DFT results

| Formula | Symmetry | Method | Remark | ΔE_f [eV per atom] | experiment |
|---|---|---|---|---|---|
| Pd2ZrGa | Fm-3m, cubic | PET-MAD (a learned potential that was trained on r2SCAN), at its own relaxed structure and not DFT's | - | -0.8 | - |
| lead hexaferrite (PbFe12O19) | P63/mmc, hexagonal | r2SCAN+D3 | D3 may have made this false | -1.7 | - |
| melilite-type Sr2CdGe2OS6 | - | r2SCAN+D4 | - | -1.4 | - |
| half-Heusler niobium iron antimonide | - | HSEsol | - | -0.1 | - |
| alpha-manganese arsenide | P63/mmc, hexagonal | revTPSS | - | -0.3 | formation enthalpy = -57 kJ/mol, or -0.295 eV/atom (hexagonal, 298 K) |
| AlBr3 | P21/c | AM05 | it relaxed far from the starting structure | -1.1 | formation enthalpy = -527.2 kJ/mol (298.15 K, evaluated thermochemical table) |
| Bi12SiO20 | I23 | PBE+D3 | - | -1.4 | - |
| orthorhombic cesium lead bromide | - | B3LYP | - | -1.5 | - |